First-principles data

At the HSE06@PBE level, BiAlO3 [R3m] (+1.2% equibiaxial strain in (0001)) shows a computed band gap E_g of 4.09 eV.

According to MACE-MPA-0 (machine-learned potential), Fe2PI [R-3m] has a V/N of 17.4 A^3/atom.

At the PET-MAD-S 1.6 (machine-learned potential) level, Cd4BeTe5 [R3m] shows a bulk elastic modulus of 40 GPa.

According to GFN1-xTB (tight binding), TiO2 [P6_222] (-3% equibiaxial strain in (11-20)) has a computed band gap E_g of 3.16 eV. In experiments on unstrained TiO2 (anatase, I41/amd), the band gap is 3.2 eV (bulk).

At the PET-OMat-S (machine-learned potential) level, MoCrB8 [C2/m] shows an enthalpy of formation of -0.18 eV atom⁻¹.

At the HSE06 level, Al3P2As [Imm2] shows a computed minimum direct energy gap of 2.316 eV.

According to PBE, HGaO2 [P2_13] has a ΔE (vs. Pmn21 phase) of 98.93 meV/atom.

According to PBEsol, AlVO4 [P-42_1m] (at 8 GPa) has a V/N of 9.2 A^3/atom.

At the GFN1-xTB (tight binding) level, Mo4S7Se [Pm] (-4.5% equibiaxial strain in (001)) (remark: doubtful: it relaxed to a cell whose proportions differ from the given one's by over 8%) shows an energy relative to the unstrained structure of 45.79 meV/atom and a direction-averaged in-plane stress σ_ip (positive for tension) of -9.665 GPa.

According to optB88-vdW, NaKH2S2 [Pccm] has a computed band gap E_g of 2.93 eV.

At the PBE0 level, InGa3Se2S2 [P3m1] (-1.5% equibiaxial strain in (0001)) shows a computed minimum direct energy gap of 2.859 eV.

At the LAK level, KScZr2O6 [Pmm2] (remark: doubtful) shows an orientationally averaged effective hole mass (harmonic average) of 2.311 m0.

According to PBE+D3(BJ), WMoSe3Te [P3m1] (uniaxial strain ε = -0.8% along [0001]) has a mean transverse strain ε_trans of 0.057 %.

At the PBE level, Hf2CrN3 [P-3m1] (+1.5% equibiaxial strain in (0001)) shows an a-axis lattice constant of 3.211 Å, a density of 11.43 g/cm³, a mean nearest-neighbour distance of 2.201 Å, a first-shell Hf bond distance (max.) of 2.282 Å and an out-of-plane strain ε_⊥ for the (0001) orientation of -1.336 %.

At the PBEsol level, RbFeCl3 [P63/mmc] (+1% biaxial strain in the (0001) plane) shows a magnetization M of 0.80 μ_B/atom.

According to MACE-MPA-0 (machine-learned potential), Hf4S5Se3 [Cm] has a V/N of 24.5 A^3/atom.

According to r2SCAN, NaCrO2 [C2/m] (+1.12% shear strain between [010] and [001]) has a magnetization M of 0.00 μ_B/atom.

According to SevenNet-l3i5 (machine-learned potential), In3N2As [Imm2] (+2% equibiaxial strain in (001)) has an energy relative to the unstrained structure of 3.700 meV/atom and a direction-averaged in-plane stress σ_ip (positive for tension) of 1.481 GPa.

According to PET-OMat-S (machine-learned potential), Li3Mg3Ag2 [Amm2] (+2% equibiaxial strain in (001)) has a V/N of 19.0 A^3/atom.

According to MACE-MPA-0+D3(BJ) (machine-learned potential), wurtzite GaSb [P63mc] (-1.5% uniaxial strain along [0001], other dimensions held) has a lowest ω_opt(Γ) (< 0 if imaginary) of 43.76 cm-1.

At the PBE level, fcc Sn shows a V/N of 28.0 A^3/atom. Experiment gives Sn (I41/amd) a volume of 27.06 Å³/atom (298 K, diffraction).

At the r2SCAN level, Pt3In7 [Im-3m] shows an enthalpy of formation of -0.53 eV atom⁻¹.

At the r2SCAN level, a 2D form of TiF3 shows an enthalpy of formation of -3.51 eV atom⁻¹.

According to MACE-MPA-0 (machine-learned potential), Hg2SeTe [P3m1] has a bulk elastic modulus of 37 GPa.

At the PBEsol+D3(BJ) level, InAlPSb [P-4m2] (remark: without LO-TO splitting) shows a top zone-centre optical mode of 386 cm-1.

According to PBE, Sr2MgWO6 [I4/m] (at 5 GPa) has a volume change of -3.479 %.

At the PBE level, CaMgH4 [P2_1/m] (-1.5% equibiaxial strain in (010)) shows a lowest ω_opt(Γ) (< 0 if imaginary) of 110.7 cm-1.

According to rigid-ion Morse (force field), Mg4SnSiO8 [P2/m] has a V/N of 10.3 A^3/atom.

At the LDA level, CaCoO2 [P4/mmm] shows a magnetization M of 0.48 μ_B/atom.

At the PBE level, Pb2GeSi5 [Cmm2] (+0.8% uniaxial strain along [001]) shows a first-shell Ge bond distance (max.) of 2.700 Å and a mean transverse strain ε_trans of -0.223 %.

According to r2SCAN, marcasite FeS2 [Pnnm] has a m_e* of 1.55 m0.

According to PBEsol, SnSiO4 [F-43m] has an arithmetic mean of the Voigt and Reuss shear moduli of 22.01 GPa, a Young's modulus (Voigt–Reuss–Hill average) of 61.91 GPa, a second-order elastic constant C11 of 124.5 GPa, a second-order elastic constant C12 of 102.5 GPa and a second-order elastic constant C44 of 34.97 GPa.